AlIn2Se2P2 (C2/m) | mBEEF | calculated band gap 0.00 eV
Nb2IrPt5 (I4/mmm), -3% uniaxial strain along [100], other dimensions held | HSE06 | calculated band gap 0.00 eV
AgGaSe2 (P-4m2) | MS2 | calculated band gap 0.23 eV [measured: AgGaSe2 (I-42d): band gap 1.83 eV]
ZnSiN2 (R3m), at 15 GPa | HSE06+D3(BJ) | calculated band gap 2.12 eV
GaAl2PAs2 (I-4m2), +3.6% biaxial strain in the (001) plane | PBEsol | calculated band gap 0.88 eV
Hf2CrIn (P4/mmm) | HSE03+SOC | calculated band gap 0.00 eV
K2Na2TiTe4 (C222), biaxially strained by +1% in the (100) plane | GLLB-SC | calculated band gap 2.37 eV
AlBN2 (P-4m2), +1.5% biaxial strain in the (110) plane, other dimensions held | BLYP | calculated band gap 3.36 eV